Simulation summary

PET-OMat-S (machine-learned potential) predicts that Cu3In2ScO6 (C2/m, no. 12) has a Voigt–Reuss–Hill shear modulus of 44.50 GPa, a VRH-averaged elastic modulus E of 119.1 GPa, a νH of 0.339, a polycrystalline longitudinal elastic wave velocity vl of 5.707 km/s, a polycrystalline transverse sound velocity of 2.820 km/s and a Debye characteristic temperature from elastic data of 392.2 K.
PET-MAD-S 1.6 (machine-learned potential) predicts that CsIrTe2 (P6_3/mmc, no. 194) has a Voigt–Reuss–Hill shear modulus of 22.33 GPa, a VRH-averaged elastic modulus E of 57.18 GPa, a single-crystal elastic constant C11 of 82.87 GPa, a single-crystal elastic constant C12 of 29.66 GPa, a single-crystal elastic constant C13 of 28.61 GPa and a single-crystal elastic constant C33 of 57.55 GPa.
PET-OMAD-S+D3(BJ) (machine-learned potential) predicts that BaCa3CdTe5 (Cm) has a Voigt–Reuss–Hill shear modulus of 23.30 GPa, a VRH-averaged elastic modulus E of 59.18 GPa, a νH of 0.270, a polycrystalline longitudinal elastic wave velocity vl of 3.689 km/s, a polycrystalline transverse sound velocity of 2.070 km/s and a Debye characteristic temperature from elastic data of 218.8 K.
PET-MAD-S 1.6 (machine-learned potential) gives Sc2GaAl2N5 (R-3m) a Voigt–Reuss–Hill shear modulus of 164.8 GPa, a VRH-averaged elastic modulus E of 399.6 GPa, a single-crystal elastic constant C11 of 478.4 GPa, a single-crystal elastic constant C12 of 129.4 GPa, a single-crystal elastic constant C13 of 83.17 GPa and a single-crystal elastic constant C33 of 539.7 GPa.
DFT (LDA) gives K3Cu3Sb2 (R-3m, no. 166) a Voigt–Reuss–Hill shear modulus of 13.03 GPa, a VRH-averaged elastic modulus E of 33.71 GPa, a single-crystal elastic constant C11 of 45.38 GPa, a single-crystal elastic constant C12 of 18.68 GPa and a single-crystal elastic constant C13 of 16.86 GPa.
PET-OMAD-S (machine-learned potential) gives TiV2WN4 (P3m1) a Voigt–Reuss–Hill shear modulus of 221.4 GPa, a VRH-averaged elastic modulus E of 535.6 GPa, a single-crystal elastic constant C11 of 593.0 GPa, a single-crystal elastic constant C12 of 143.8 GPa, a single-crystal elastic constant C13 of 147.2 GPa and a single-crystal elastic constant C33 of 714.3 GPa.
PET-OMat-S (machine-learned potential) predicts that Ga7NP3As3 (R3m) has a Voigt–Reuss–Hill shear modulus of 39.76 GPa, a VRH-averaged elastic modulus E of 100.5 GPa, a single-crystal elastic constant C11 of 123.7 GPa, a single-crystal elastic constant C12 of 51.00 GPa, a single-crystal elastic constant C13 of 33.08 GPa and a single-crystal elastic constant C33 of 155.4 GPa.
DFT-PBEsol predicts that SnPb2SiO8 (Cmmm, no. 65) has a Voigt–Reuss–Hill shear modulus of 67.87 GPa, a VRH-averaged elastic modulus E of 180.4 GPa, a νH of 0.329, a polycrystalline longitudinal elastic wave velocity vl of 5.768 km/s, a polycrystalline transverse sound velocity of 2.912 km/s and a Debye characteristic temperature from elastic data of 425.6 K.
DFT-PBEsol predicts that CuAlSn2O6 (R3) has a Voigt–Reuss–Hill shear modulus of 73.26 GPa, a VRH-averaged elastic modulus E of 192.1 GPa, a single-crystal elastic constant C11 of 315.5 GPa, a single-crystal elastic constant C12 of 154.5 GPa, a single-crystal elastic constant C13 of 96.23 GPa and a single-crystal elastic constant C33 of 234.9 GPa.
PET-MAD-S 1.6 (machine-learned potential) predicts that HfZr2C2 (R-3m, no. 166) has a Voigt–Reuss–Hill shear modulus of 88.61 GPa, a VRH-averaged elastic modulus E of 213.7 GPa, a single-crystal elastic constant C11 of 290.6 GPa, a single-crystal elastic constant C12 of 57.23 GPa, a single-crystal elastic constant C13 of 40.14 GPa and a single-crystal elastic constant C33 of 241.1 GPa.
PET-OMAD-S (machine-learned potential) predicts that cubic Mg2Sn has a Voigt–Reuss–Hill shear modulus of 21.90 GPa, a VRH-averaged elastic modulus E of 56.61 GPa, a single-crystal elastic constant C11 of 69.25 GPa, a single-crystal elastic constant C12 of 33.57 GPa, a single-crystal elastic constant C44 of 25.12 GPa and a maximum phonon frequency at Γ (simulation cell) of 259.7 cm-1. As measured, it has a shear modulus of 34.2 GPa (Voigt average from measured stiffnesses), a C11 of 82.4 GPa (300 K), a C12 of 20.8 GPa (sound velocities) and a C44 of 36.6 GPa (300 K).
rVV10 gives Zr2SnS2Se4 (P3m1, no. 156) a Voigt–Reuss–Hill shear modulus of 21.02 GPa, a VRH-averaged elastic modulus E of 52.82 GPa, a single-crystal elastic constant C11 of 109.3 GPa, a single-crystal elastic constant C12 of 27.28 GPa and a single-crystal elastic constant C13 of 13.46 GPa.
PET-OMAD-S+D3(BJ) (machine-learned potential) gives ZrRhAs (F-43m, no. 216) a Voigt–Reuss–Hill shear modulus of 64.57 GPa, a VRH-averaged elastic modulus E of 173.1 GPa, a single-crystal elastic constant C11 of 246.4 GPa, a single-crystal elastic constant C12 of 148.6 GPa, a single-crystal elastic constant C44 of 77.79 GPa and a νH of 0.341.
DFT-PBEsol predicts that BaBTe3 (P1, no. 1) has a Voigt–Reuss–Hill shear modulus of 8.06 GPa, a VRH-averaged elastic modulus E of 21.47 GPa, a νH of 0.331, a polycrystalline longitudinal elastic wave velocity vl of 2.490 km/s and a polycrystalline transverse sound velocity of 1.250 km/s.
SevenNet-0+D3(BJ) (machine-learned potential) gives K2Al2Se3Te (C2, no. 5) a Voigt–Reuss–Hill shear modulus of 5.96 GPa, a VRH-averaged elastic modulus E of 16.63 GPa, a νH of 0.395, a polycrystalline longitudinal elastic wave velocity vl of 3.115 km/s, a polycrystalline transverse sound velocity of 1.298 km/s and a Debye characteristic temperature from elastic data of 142.1 K.
PET-OMat-S (machine-learned potential) predicts that La2Mn3CoGe4 (C222, no. 21) has a Voigt–Reuss–Hill shear modulus of 46.38 GPa, a VRH-averaged elastic modulus E of 117.7 GPa, a maximum phonon frequency at Γ (simulation cell) of 266.7 cm-1, an energy of mixing ΔE_mix (reference states: LaMn2Ge2 and LaCo2Ge2, both in space group I4/mmm) of 13.23 meV/atom, a νH of 0.269 and a polycrystalline longitudinal elastic wave velocity vl of 4.502 km/s.